* VFe2Hf (Fm-3m): SevenNet-0 (machine-learned potential) lowest zone-centre optic mode frequency (negative when imaginary) 150.9 cm-1
* Al2AgCu (P-6m2, hexagonal): PET-OMat-S (machine-learned potential) average volume per atom 15.2 Å³ per atom
* GaScO3 (P3m1, trigonal): PBE+D3(BJ) ε_s 12.9
* Nd3Mn11B4 (P6/mmm, hexagonal): DFT-PBE formation energy -0.12 eV per atom
* Cd3Zn2Se5 (R3m, rhombohedral), +1% (11-20) biaxial strain: SevenNet-0 (machine-learned potential) average volume per atom 27.6 Å³ per atom
* Ba2NiMoO6 (Fm-3m), on the lattice of Sr2NiMoO6: DFT-PBE max. atomic spin moment m_s 1.591 μB [experiment: unstrained Ba2NiMoO6 (Fm-3m): ordered moment = 2.04 μB (for Ni, neutron powder diffraction)]
* LuBa2Cu3O6 (P4/mmm, tetragonal), +2% equibiaxial strain in (110), other strain components zero: DFT-PBEsol D(E) averaged from about 0.4 eV below to about 0.4 eV above E_F 0.423 states/eV per atom, E(ε) − E(0) 7.768 meV atom⁻¹, half-trace of the in-plane stress tensor (compression negative) 4.025 GPa
* InScO3 (R3, rhombohedral): DFT-PBE (remark: doubtful: it includes the strain energy of another functional's geometry) formation energy -2.45 eV per atom
* PbGeTi2O6 (P4/mmm, tetragonal), at 20 GPa: PET-OMAD-S (machine-learned potential) average volume per atom 10.7 Å³ per atom
* CaCd2P2 (P-3m1, trigonal), -0.8% axial strain in the [11-20] direction: DFT-PBEsol (remark: doubtful) ε_s 21.8
* Te4Se5 (P1, triclinic), P1 configuration, 67% heteroatomic pairs: DFT-PBEsol average volume per atom 27.7 Å³ per atom
* SnSiO4 (Pmma, orthorhombic): hybrid DFT (HSE06) computed minimum vertical band gap 3.977 eV
* Li2Sn2C3 (R3m, rhombohedral): SevenNet-l3i5 (machine-learned potential) (remark: without LO-TO splitting) top zone-centre optical mode 619 cm-1
* WMo3S8 (Imm2, orthorhombic): MACE-MPA-0+D3(BJ) (machine-learned potential) polycrystalline shear modulus in the Voigt-Reuss-Hill approximation 42.74 GPa, isotropic Young's modulus in the Voigt–Reuss–Hill (VRH) scheme 107.5 GPa
* cesium cadmium bromide (Pm-3m, cubic), constrained to the CsPbBr3 lattice: PBEsol+D3 polycrystalline shear modulus in the Voigt-Reuss-Hill approximation 8.74 GPa, isotropic Young's modulus in the Voigt–Reuss–Hill (VRH) scheme 20.88 GPa, elastic stiffness constant C11 21.17 GPa, elastic stiffness constant C12 6.53 GPa, elastic stiffness constant C44 9.83 GPa [experiment: unstrained CsCdBr3 (hexagonal, P63/mmc): shear modulus = 4.5 GPa (G44 = G55 component)]
* antiperovskite Cr3PtN, +3.6% (111) biaxial strain: rSCAN magnetic moment per atom 1.60 Bohr magnetons per atom
* AuGa2 (Fm-3m), on the lattice of AuAl2: DFT-PBEsol average nearest-neighbor distance ⟨d_NN⟩ 2.599 Å, mean Ga-site bond distance (CN = 4) 2.599 Å
* Sc3In2GaN6 (C2/m, monoclinic): DFT-PBEsol computed bandgap energy 0.59 eV
* monoclinic InGaO3, +1.5% (010) biaxial strain: DFT-PBEsol E(ε) − E(0) 4.014 meV atom⁻¹, half-trace of the in-plane stress tensor (compression negative) 3.728 GPa
* Gd3Mn4Co7B4 (Cmmm): PBE+U max. atomic spin moment m_s 7.040 μB
* CsCl-type LuMg: DFT (r2SCAN) D(E) averaged from about 0.2 eV below to about 0.2 eV above E_F 0.953 states/eV per atom, mean magnitude of the group velocity on the Fermi surface 4.543 10⁵ m/s
* NaBiZr2O6 (P4/mmm, tetragonal): DFT-PBEsol computed bandgap energy 1.85 eV
* MoSi2-type AlAu2: PET-OMat-S (machine-learned potential) (remark: without LO-TO splitting) top zone-centre optical mode 182 cm-1
* PtCdSeTe (P4/mmm): optB88-vdW average volume per atom 23.2 Å³ per atom